First-principles data

Calculations on rutile-structured TiO<sub>2</sub> with 2 scandium substituted for titanium and 1 missing oxygen atom per 8 formula units (lowest arrangement found, (101) film clamped to the lattice of MoO2, space group P1) with GGA-PBEsol (remark: not checked against measurements) yield a lowest zone-center optical phonon (23-atom cell, no LO-TO splitting) of 97 cm-1 and a highest zone-center optical phonon (23-atom cell, no LO-TO splitting) of 805 cm-1.
With rev-vdW-DF2, we obtain for MoF<sub>5</sub>* + Si* → MoF<sub>4</sub>* + SiF* on Si-terminated Mo<sub>3</sub>Si(110) (remark: this method puts whole depositions too far uphill; a bond is so stretched that an adsorbate may be little more than its pieces) a reaction energy (each species adsorbed separately) of -0.64 eV.
Calculations on a surface O atom (bonded to Si, and to Si of the adsorbate; level with the adsorbate-free surface's top heavy atom) beside the adsorbed product of the step O-SiMe2(NMe2)* + HCOOH → O-SiMe2(O2CH)* + HNMe2 (earlier: SiMe2(NMe2)2 binds at O-H and loses NMe2 as HNMe2) on (101) surface of α-cristobalite SiO<sub>2</sub> with a single-silanol density of 4.9 nm⁻² (coverage 0.61 per nm²) with r2SCAN on r2SCAN+rVV10 geometries (remark: the product may have lower forms) yield a Bader charge of O (ground state) of -1.63 e and a Bader charge of O (with the core hole, counting its charge) of -0.91 e.
Calculations on the hydrolysis of the Ge–Cl bond of Ge(OH)<sub>3</sub>-Cl in water (3 further explicit waters, in pure water, an alternative to the lowest path found, associative path) with ωB97M-V/C-PCM//B3LYP-D4 (remark: this method missed its lab check) yield a Gibbs energy barrier at 25 °C (largest rise from the reactants or any minimum reached first) of 27.4 kJ/mol.
With r2SCAN+rVV10, we obtain for the reaction C4H9S* + H2O → BuSH + OH* at a full inhibitor layer of butanethiol (bound by BuSH → C4H9S* + ½ H2; 6.1 per nm²) on Cu (111), bare (1.48 nm² cell) (remark: this method missed its lab check on layers' densities and losses; a higher saddle may lie on the way) a transition-state energy (relative to the separated reactants) of 0.93 eV and a largest barrier from a minimum on the path itself of 0.83 eV.
Experiment gives YNi (Pnma) a = 7.12 Å (single crystal, single-crystal rotation and Weissenberg X-ray photographs, on the paper's own axes). With r2SCAN meta-GGA, we obtain for FeB-type YNi (axes b < c < a) a lattice constant a of 7.191 Å, a lattice constant b of 4.074 Å and a lattice constant c of 5.486 Å.
Calculations on the point defect C<sub>i</sub> in baddeleyite (ZrO<sub>2</sub>) (charge +2, C1 symmetry, local vibrational mode: the highest of 3) with r2SCAN meta-GGA yield a share of the mode's kinetic energy (on the defect's C) of 0.63, a share of the mode's kinetic energy (on an O 1.31 Å from the defect's C) of 0.27 and a share of the mode's kinetic energy (on an O 1.32 Å from the defect's C) of 0.09.
Calculations on an O atom (bonded to 1 In, 1 Ga and 1 Zn; 3.59 Å from the defect) at interstitial H (charge +1; as a hydroxyl; nearest metals Ga at 2.3 Å, Zn at 2.5 Å, Zn at 2.6 Å, Ga at 2.6 Å and Zn at 2.8 Å) in amorphous InGaZnO4 (cooled at 270 K/ps) with r2SCAN meta-GGA (remark: not checked against measurements; a learned potential made the glass; includes a lasting rearrangement of the glass; without the cell's charged background, about 0.2 eV higher per unit of positive charge; with the core hole its sign may differ) yield an initial-state O 1s binding-energy shift (relative to its element's mean in the defect-free film) of -0.10 eV and an initial-state O 1s binding-energy shift (relative to the same atom without the defect) of -0.04 eV.